Crystal	Space group	Case	Functional	Remark	Result	lab value
Ga2LiPSe2	I-4m2, no. 119	-	DFT-r2SCAN	-	m_e* 0.18 m0	-
ZnK2Rb2P2	R-3m, no. 166	uniaxially strained by +1.2% along [1-100]	DFT-PBEsol	-	atomic volume 35 Å3/atom	-
Ru2La2MgLiSi4	C222, no. 21	-	DFT-r2SCAN	-	ΔH_f -0.6 eV atom⁻¹	-
PtCoRhTa	Pmmm, no. 47	uniaxially strained by +1% along [001]	DFT-r2SCAN	-	atomic volume 14 Å3/atom	-
Ca2GaSe4	P21/c	-	rev-vdW-DF2	-	ΔH_f -1.3 eV atom⁻¹	-
MnCrW2	Fm-3m, no. 225	-	WC	-	average DOS within approximately ±0.2 eV of the Fermi level 0.855 states/eV per atom; avg. Fermi velocity v_F 3.210 10⁵ m/s	-
IrNiSi	P4/nmm	-	BEEF-vdW	-	atomic volume 13 Å3/atom	-
NbSn2Te4	C2/m, no. 12	lattice fixed to that of Ti2NbTe4	DFT-r2SCAN	-	⟨d_NN⟩ 2.794 Å; avg. NN distance at the Sn site (9 neighbors) 3.127 Å	-
Pt3Ir5	I-4m2, no. 119	-	MACE-MPA-0 (machine-learned potential)	-	frequency of the lowest Γ-point optical mode (negative values denote imaginary frequencies) 92.46 1/cm	-
Hf2InTe4	P2/m	+2% uniaxial strain along [010]	DFT-r2SCAN	-	atomic volume 34 Å3/atom	-
nickel disilicide (NiSi2)	Fm-3m, no. 225	+1.5% (001) biaxial strain	DFT-PBEsol	-	atomic volume 13 Å3/atom	unstrained NiSi2 (Fm-3m): volume = 13.17 Å³/atom (diffraction)
ZrSiS4	I41/amd, no. 141	at a pressure of 4 GPa	evGW0@r2SCAN	-	computed min. direct gap 3.085 eV	-
VZnCu2S4	I-42m, no. 121	-	PET-OMat-S (machine-learned potential)	-	incompressibility 77 GPa	-
Cu3Nb4	P6/mmm, no. 191	-	DFT-HSE06	-	ΔH_f 0.1 eV atom⁻¹	-
Si2CO6	C222, no. 21	-	DFT-PBEsol	without LO-TO splitting	highest phonon wavenumber at q = 0 (without LO–TO splitting) 1263 1/cm	-
titanium monocarbide (TiC)	P63/mmc, no. 194	-	BLYP	-	average DOS within approximately ±0.2 eV of the Fermi level 0.268 states/eV per atom; avg. Fermi velocity v_F 4.036 10⁵ m/s; VRH shear modulus G 126.5 GPa; polycrystalline Young's modulus (Hill) 315.5 GPa; energy relative to the rock-salt phase 404.7 meV/atom; VRH Poisson's ratio 0.247	TiC (Fm-3m): Young's modulus = 440 GPa; TiC (cubic, Fm-3m): shear modulus = 182 GPa (polycrystal, 293 K); TiC (phase not stated): Poisson's ratio = 0.19 (near-stoichiometric)
SnCdSeTe	-	2D sheet	DFT-r2SCAN	-	lattice constant a 4.411 Å; ⟨d_NN⟩ 2.769 Å; thickness d from the bottommost to the topmost atom 5.096 Å; shortest Te–X distance (X in the first shell) 2.712 Å; largest Te–ligand distance in the first coordination shell 2.712 Å	-
MoW2Se6	P-6m2, no. 187	+1.5% (0001) biaxial strain	sX-LDA	-	computed E_g 1.2 eV	-
PtSnO4	Cmmm, no. 65	-	rev-vdW-DF2	-	ΔH_f -1.2 eV atom⁻¹	-
AlB2N2As	Fmm2, no. 42	-	DFT-HSE06	doubtful: it includes the strain energy of another functional's geometry	ΔH_f -0.6 eV atom⁻¹	-
lithium hexafluoroplumbate (Li2PbF6)	R3, no. 146	-	DFT-PBEsol	-	total (electronic + ionic) dielectric constant 7	-
MoNbBa2O6	Fm-3m, no. 225	-	DFT-PBEsol	not the ground state	net magnetization 0.0 μ_B/atom	-
LiIn2AsS2	I-4m2	-	PET-MAD-S 1.6+D3(BJ) (machine-learned potential)	-	ΔH_f -0.9 eV atom⁻¹	-
ordered W0.5Mo0.5Se0.75Te1.25	Cm, no. 8	at a pressure of 4 GPa	B3PW91	-	computed E_g 1.4 eV	-